| compound | symmetry | method | remark | result | measured |
|---|---|---|---|---|---|
| BaCuPTe4 | I-4 | r2SCAN0 | - | volume 36.9 Å³ per atom | - |
| ZnCu$_2$SiS$_4$ | Pmn2$_1$, no. 31 | r²SCAN | - | lattice constant a 7.307 Å; lattice constant b 6.410 Å; lattice constant c 6.114 Å; density 4.045 g/cm³; mean distance to the nearest neighbour 2.197 Å; shortest distance from Si to its first shell of neighbours 2.136 Å | a = 7.437, b = 6.4, c = 6.139 Å (single crystal, 296 K, single-crystal X-ray diffraction, on the paper's own axes), density 3.94 g/cm³ (orthorhombic) |
| Zn$_4$AgCu$_3$Hf$_4$Mg$_4$ | P-43m, no. 215 | rMS-RPBEl | doubtful: it includes the strain energy of another functional's geometry | formation energy -0.15 eV per atom | - |
| Al$_5$AuMoW | Pmm2, no. 25 | DFT-LDA | - | density of states within about 0.2 eV of the Fermi level 0.187 states/eV per atom | - |